At the an optimally tuned hybrid with spin-orbit coupling level, PbAl2O(BO3)2 (R32) shows a calculated bandgap energy of 7.16 eV.
At the r²SCAN level, Ba1 Zn1 (Pm-3m, cubic) shows a superconducting gap variation over the Fermi surface (r2SCAN) of 31 %, a ξ_0 (clean limit, r2SCAN) of 504 nm, a clean-limit London penetration depth (r2SCAN) of 50 nm, a λ⟨ω²⟩ (r2SCAN) of 43 meV² and a r2SCAN logarithmically averaged phonon energy ħω_log of 7.9 meV.
At the r²SCAN fit to orders level, Sr2LuRuO6 (P21/c) (transition: Néel) shows a Curie-Weiss temperature from energy mapping of -241 K. In the lab, Sr2LuRuO6 (P21/c) shows a Curie-Weiss temperature of -353 K.
According to Boltzmann equation in r²SCAN+rVV10, Ag1 As2 Ga3 Se2 (P-4m2, tetragonal) has an off-diagonal fraction κ_OD/κ_L at 300 K (BTE, r2SCAN) of 5.38 %, a r2SCAN+rVV10 anisotropy ratio (max/min) of the lattice thermal conductivity at 300 K of 3.53, a lattice thermal conductivity along the least conductive direction at 300 K (dispersion-corrected r2SCAN) of 0.85 W m-1 K-1, a r2SCAN+vdW average phonon linewidth-to-frequency ratio at 300 K of 3.0 % and a direction-averaged lattice contribution to the thermal conductivity at 300 K from Boltzmann transport theory at the r2SCAN level of 2.29 W m-1 K-1.